In the lab, Sb2S3 (Pnma) shows a band gap of 1.68 eV. rVV10 gives stibnite Sb₂S₃ a theoretical energy gap of 1.21 eV.

WC gives Ti₅ZrC₆ (space group P4/mmm) (remark: doubtful: it includes the strain energy of another functional's geometry) a ΔHf of -0.93 eV per atom.

HSE06 gives Ti4IrAg (space group P4/mmm) a lowest q = 0 optical phonon frequency ν_opt (minus sign if imaginary) of 86.61 cm⁻¹.

PBEsol predicts that Al₃B₂As₅ (space group Imm2) (-3% isotropic strain within the (100) plane) (remark: without LO-TO splitting) has a highest optical phonon frequency at Γ of 658 cm⁻¹.

rigid-ion Morse (force field) predicts that TiMg₆O₈ (space group Fm-3m) ([001] axis strained uniaxially by -1.5%) has a lowest q = 0 optical phonon frequency ν_opt (minus sign if imaginary) of 156.8 cm⁻¹.

Experiment gives GaS (3-layer polytype, R-3m) a band gap of 2.55 eV (film, room-temperature photoluminescence). TASK gives GaS (space group R-3m) (strained +2.25% in shear between [1-100] and [0001]) a theoretical energy gap of 2.62 eV.

rev-vdW-DF2 gives Bi₂S₂Se (space group R-3m) ([1-100] axis strained uniaxially by +0.8%) an E_strain of 0.338 meV/atom and an axial stress under uniaxial loading (tensile positive) of 0.497 GPa.

r2SCAN predicts that RbLi2InBrCl5 (space group P1) has a V/N of 28.7 Å^3/atom.

PBEsol gives ordered Mo₀.₂₅W₀.₇₅N (space group Amm2) a theoretical density of 14.56 g/cm³, an avg. NN distance rNN of 2.162 angstrom, a lattice constant a of 2.844 angstrom, a b of 5.728 angstrom, a c-axis length of 9.851 angstrom and a Mo-site bond length averaged over the 6 nearest neighbours of 2.213 angstrom.

mBJ predicts that Mg₆GeO₈ (space group Fm-3m) has a conduction-band effective mass of 0.46 mₑ.

evGW0@r2SCAN predicts that SnAl₂Se (space group I-42d) has a theoretical direct band gap of 1.857 eV.

vdW-DF3-opt1 predicts that CuCd₅Pd₂ (space group Cmmm) (at the lattice parameters of Pd₂Cd₅Au) has a theoretical energy gap of 0.00 eV.